Computed values

Crystal & experiment & Theory & Result \\
\hline
inyoite (CaB3O3(OH)5·4H2O) & - & vdW-DF2 & isotropic shear modulus 12.4 GPa; isotropic Young's modulus 32.4 GPa; isotropic Poisson's ratio 0.308; elastic constant C11 52.0 GPa; elastic constant C12 15.4 GPa; elastic constant C13 19.5 GPa \\
chalcopyrite copper indium ditelluride & bulk modulus = 36 GPa & vdW-DF-cx & bulk modulus 49 GPa \\